Simulation summary

Crystal & Symmetry & Case & Method & Theoretical minimum direct band gap [eV] & lab value \\
\hline
tetragonal strontium dicarbide & - & - & PBE0@PBE & 4.514 & - \\
cubic CsCdCl3 & Pm-3m & - & HSE06@PBE & 3.611 & CsCdCl3 (P63/mmc): optical gap 4.75 eV (optical absorption) \\
H2CdO2 & P-3m1 & -2.4% biaxial strain in the (0001) plane, other dimensions held & GW (G0W0 from PBE) & 3.955 & - \\
Al2CaSe4 & I-4, tetragonal & - & HSE06@PBE & 3.901 & - \\
BeSeTeZn & R3m, rhombohedral & - & RPBE & 1.657 & - \\
thallium bismuth selenide & I4/mcm, tetragonal & - & r²SCANh & 1.247 & - \\
rock-salt cesium hydride & Fm-3m, cubic & - & HSE06@PBE & 3.124 & band gap 4.4 eV (at zero pressure) \\
rock-salt calcium selenide & Fm-3m, cubic & - & GW (G0W0 from LDA) & 4.391 & smallest direct gap 4.9 eV \\
C2HfSi & R3m, rhombohedral & biaxially strained by +1.2% in the (0001) plane & PBEsol & 1.252 & - \\
BeTe & F-43m & +2% uniaxial strain along [111], other dimensions held & RPBE+D3 & 3.677 & unstrained BeTe (F-43m): smallest direct gap 4.2 eV \\
wurtzite aluminum nitride & - & - & WC & 4.212 & band gap 6.2 eV (2H, direct) \\
C2SiZr & P3m1, trigonal & - & PBE & 0.877 & - \\